Calculated properties

HSE06 gives CoCa3O (Pm-3m) (remark: doubtful; without LO-TO splitting) a highest Γ-point phonon frequency of 283 1/cm.
HSE06 predicts that Pt2Nb (Immm) has a B0 of 272 GPa.
PET-OMAD-S (machine-learned potential) predicts that B1 TaC has a vL (polycrystal) of 5.934 km s⁻¹, a polycrystalline shear wave velocity of 3.267 km s⁻¹ and a Debye temperature derived from elastic moduli of 488.4 K. In experiments on it, the Debye temperature is 616 K (calorimetric, per gram-atom of alloy, low-temperature heat capacity).
r²SCAN predicts that NiSe2 (P6_3/mmc) (remark: doubtful: it includes the strain energy of another functional's geometry) has a formation energy of -0.14 eV per atom. Measurements on NiSe2 (Pa-3) find a formation enthalpy of -108.9 kJ/mol (298 K, quoted from Gmelin's Handbook of Inorganic Chemistry).
SCAN gives TiVO4 (I-4m2) a net magnetization of 0.17 μB per atom.
rev-vdW-DF2 predicts that InB7P6As2 (P3m1) (+0.8% equibiaxial strain in (0001)) has a density of states N(E) averaged over approximately EF ± 0.4 eV of 0.121 states/eV per atom, a strain energy Es of 1.788 meV per atom and an average in-plane stress (tensile positive) of 2.690 GPa.
r²SCAN predicts that BiLa3Se2 (P-3m1) (at a pressure of 1 GPa) has a V/N of 30.6 Å³/atom.
HSE06 gives Sn2CoMgO6 (R3) (remark: doubtful) a mh* (harmonic average over directions) of 5.724 m_e.
PBEsol gives Ga4AuPdTi2 (Amm2) a formation energy of -0.43 eV per atom.
r²SCAN gives VBAsO (P4/nmm) a net magnetization of 0.67 μB per atom.
r²SCAN predicts that AlIn6Sb7 (R3m) (uniaxial [1-100] strain of -0.75%) has a strain energy Es of 0.393 meV per atom and a uniaxial normal stress (compression negative) of -0.478 GPa.
RPA@r²SCAN gives Nb2Ni2Si3Ge (P4mm) a formation energy of -0.12 eV per atom.
r²SCAN+rVV10 predicts that Mo2WTaSe8 (P-6m2) (+1.5% equibiaxial strain in (0001)) has a V/N of 21.6 Å³/atom.
DD-RSH-CAM predicts that PtHfSr2O6 (Fm-3m) has a theoretical E_gap of 4.84 eV.
PBEsol predicts that Ga4Ni2LuDy (Amm2) (remark: not the ground state) has a mass density of 9.337 g/cc, a mean nearest-neighbor separation of 2.538 Å, a cell length a of 6.559 Å, a unit-cell edge length b of 4.065 Å, a c-axis lattice parameter of 9.787 Å and an average nearest-neighbor distance at the 13-coordinate Dy site of 3.026 Å.
MACE-MPA-0 (machine-learned potential) predicts that NiPtCo3Mn5 (P4mm) has a lowest zone-center optical phonon frequency (negative if imaginary) of 71.82 1/cm.
PBEsol predicts that wurtzite ZnS (P63mc) has a single-crystal elastic constant C33 of 150.5 GPa, a single-crystal elastic constant C44 of 28.49 GPa, an isotropic Poisson ratio (VRH) of 0.312, a vL (polycrystal) of 5.436 km s⁻¹, a polycrystalline shear wave velocity of 2.844 km s⁻¹ and a Debye temperature derived from elastic moduli of 353.5 K. Measurements on it find a C33 of 140 GPa (single crystal, ultrasonic), a C44 of 28.6 GPa and a Poisson's ratio of 0.31 (single crystal). Measurements on ZnS (F-43m) find a transverse speed of sound of 2.78 km/s (from the shear modulus and density). Measurements on ZnS (phase not stated) find a Debye temperature of 336 K. Measurements on ZnS (sphalerite, F-43m) find a longitudinal speed of sound of 5.36 km/s.
PBEsol predicts that Mo2NiSi2 (C2/m) (uniaxial [001] strain of +2%) has a V/N of 13.2 Å³/atom.
HSE06 predicts that H4NiO2Br2 (C2/m) has a largest on-site spin moment of 1.659 μ_B.
HSE12 predicts that Al4AgCo3 (P3m1) (in the Co3CuAl4 lattice) has a theoretical E_gap of 0.00 eV.
PBEsol predicts that Co9Se8 (Fm-3m) has a V/N of 15.4 Å³/atom.
AM05 gives BaCuBiS3 (P21/m) (+1.5% uniaxial strain along [010], other dimensions held) a theoretical E_gap of 0.81 eV.
r²SCAN predicts that Hg2Os2LaC (P4/mmm) has a theoretical E_gap of 0.00 eV.
HSE06 predicts that KBaMo6Te6 (P-6) has a density of states N(E) averaged over approximately EF ± 0.4 eV of 0.192 states/eV per atom.